CeRuPO (P4/nmm): theory against experiment

Lattice constant c
- calculated, GGA-PBE: 8.024 Å
- calculated, GGA-PBEsol: 7.861 Å
- experiment: 8.256 Å (tetragonal ZrCuSiAs type, powder, XRD)
- experiment: 8.259 Å (tetragonal ZrCuSiAs type, single crystal, XRD in reflection mode)